Computed values

According to evGW0@r2SCAN, monoclinic FeSeS (space group P2_1/c) has a calculated largest spacing between adjacent energy levels near the Fermi level of 1.426 eV and a calculated HOMO-LUMO gap of 1.426 eV.
According to vdW-DF, Sn substituting for Hf in HfZr2S6 (space group R-3) (1 in 4) has a calculated largest spacing between adjacent energy levels near the Fermi level of 0.656 eV and a calculated HOMO-LUMO gap of 0.656 eV.
At the HSE06 level, YScIn2N4 (space group I4/mmm) shows a calculated largest spacing between adjacent energy levels near the Fermi level of 0.904 eV and a calculated HOMO-LUMO gap of 0.904 eV.
According to HSE06+D3(BJ), trigonal W2MoS5Te (space group P3m1) has a calculated largest spacing between adjacent energy levels near the Fermi level of 0.683 eV and a calculated HOMO-LUMO gap of 0.683 eV.
According to DD-r2SCANH, a neutral S vacancy (site 1 of 3) in Mg2Pb3S3Se2 (space group Cm) (30-atom cell) has a calculated largest spacing between adjacent energy levels near the Fermi level of 0.825 eV and a calculated HOMO-LUMO gap of 0.825 eV.
According to PBE0, v_Te[0] (4-fold site) in rhombohedral ScAgTe2 (space group R3m) (28-site supercell) has a calculated largest spacing between adjacent energy levels near the Fermi level of 1.947 eV and a calculated HOMO-LUMO gap of 1.947 eV.
At the PBEsol+U level, Sn2TiO4 (space group P42/mbc) shows a calculated largest spacing between adjacent energy levels near the Fermi level of 1.234 eV and a calculated HOMO-LUMO gap of 1.234 eV. As measured, it has a band gap of 1.5 eV (powder, surface photovoltage spectroscopy).
At the r2SCAN level, P_O (next to 4 Gd) in cubic gadolinium titanate (Gd2Ti2O7) (space group Fd-3m) (1 out of 28) shows a calculated largest spacing between adjacent energy levels near the Fermi level of 1.235 eV and a calculated HOMO-LUMO gap of 0.808 eV. In the lab, undoped Gd2Ti2O7 (cubic pyrochlore, Fd-3m) shows a band gap of 3.5 eV.